Simulation summary

compound & space group & theory & volume [Å³/atom] & expt. \\
\hline
EuO & Fm-3m & r2SCAN, at 300 K with vibrations & 16 & volume 17.01 Å³/atom (diffraction) \\